Simulation summary

Ag₈CuCo in #65
functional: r²SCAN
remark: not the ground state
net magnetic moment: 0.20 μB per atom

PtIrBa₂O₆ in #225
functional: GGA-PBEsol
remark: not the ground state
net magnetic moment: 0.25 μB per atom

Al₂Fe in #69
functional: GGA-PBEsol
net magnetic moment: 0.00 μB per atom

CuCrTe₄ in #10, -3% (100) biaxial strain
functional: HSEsol
net magnetic moment: 0.50 μB per atom

MnHgSe₂ in #160
functional: r²SCAN+rVV10
remark: not the ground state
net magnetic moment: 1.25 μB per atom

PbCoFeCr in #216
functional: DFT-LDA
net magnetic moment: 0.77 μB per atom

Zr4Cu3PdAl4 in P2/m
functional: optB88-vdW
remark: doubtful: a missing or small moment may come from starting with too little spin, or none
net magnetic moment: 0.00 μB per atom

RuPdF₆ in #148, -0.5% (0001) biaxial strain
functional: GGA-PBEsol
remark: doubtful: two programs disagree under PBEsol
net magnetic moment: 0.00 μB per atom

cubic CaFeO3 in Pm-3m, on the lattice of SrFeO3
functional: HSE
net magnetic moment: 0.80 μB per atom

GdOF in R-3m
functional: BEEF-vdW
net magnetic moment: 2.33 μB per atom

IrMnMoGe in #44
functional: GGA-PBEsol
remark: doubtful
net magnetic moment: 0.53 μB per atom

Cu3Au-type Pt₃Mn, +2% (111) biaxial strain
functional: OFR2
net magnetic moment: 1.08 μB per atom
observed: Pt3Mn (Pm-3m): net moment 1.01 μB/atom (give or take 0.08, on a bulk sample)

Gd3RbNa2S6 in C2/m
functional: GGA-PBEsol
net magnetic moment: 1.75 μB per atom

TiCo2Ni in P4/mmm
functional: r²SCAN
remark: doubtful
net magnetic moment: 0.45 μB per atom

VF₄ in #14
functional: PBEsol+SOC
net magnetic moment: 0.20 μB per atom

AuCuSr₂O₄ in #123
functional: mBEEF
remark: doubtful: the cell isn't fully relaxed
net magnetic moment: 0.03 μB per atom